When In2GaSe2S2 (space group P3m1, trigonal) (under 8 GPa pressure) is calculated with PBE+D3(BJ), the density of states within about 0.2 eV of the Fermi level is 0.479 states/eV per atom.
We ran GGA-PBE on MnAlPb (space group P4/nmm) (on the lattice of MnAlGe) and found that its density of states within about 0.2 eV of the Fermi level is 0.529 states/eV per atom, its spin polarisation near the Fermi level is -62.05 % and its largest spin moment on one atom is 1.717 μB.
We ran r²SCAN on ordered Ta0.5Nb0.5O2 (space group P2_1/c, monoclinic) (ε_biax = +3.6% in the (100) plane) and found that its density of states within about 0.4 eV of the Fermi level is 0.376 states/eV per atom and its mean in-plane stress, positive in tension is 14.64 GPa.
We ran GGA-PBE on KAgO (space group F-43m, cubic) and found that its volume is 19.3 Å³ per atom. When KAgO (I-4m2) is measured, the volume is 22.34 Å³/atom (diffraction).
When Ni3In2Sb2 (space group C2/m, monoclinic) (shear strain of +3% between the [100] and [010] directions) is calculated with PET-OMAD-S (machine-learned potential), the energy relative to the unstrained cell is 1.706 meV/atom and the shear stress is 1.035 GPa.
When Ga2PN (space group P-4m2, tetragonal) (under 8 GPa pressure) is calculated with GGA-PBEsol (remark: without LO-TO splitting), the top optical phonon is 527 cm⁻¹.
When Cr2OTeI2 (space group Pmm2, orthorhombic) is calculated with r²SCAN+rVV10, the energy of formation is -0.74 eV per atom.
When YScTa2O8 (space group P2, monoclinic) (-0.8% strain applied along the [010] axis) is calculated with mBJ, the calculated band gap is 5.34 eV.
We ran GGA-PBE on Co2Al13Cd (space group Amm2, orthorhombic) and found that its density of states within about 0.4 eV of the Fermi level is 0.423 states/eV per atom.
We ran SevenNet-0 (machine-learned potential) on PtRhCu2 (space group C2/m, monoclinic) and found that its lowest optical phonon at the zone centre (negative if imaginary) is 101.8 cm⁻¹.
We ran GGA-PBEsol on Ca2TiFeO6 (space group P4/mmm) and found that its density of states within about 0.2 eV of the Fermi level is 0.255 states/eV per atom, its spin polarisation near the Fermi level is -82.94 % and its largest spin moment on one atom is 2.072 μB.
We ran GGA-PBE on ordered Hf0.5Zr0.5O2 (space group I4_1md, tetragonal) and found that its volume is 13.0 Å³ per atom.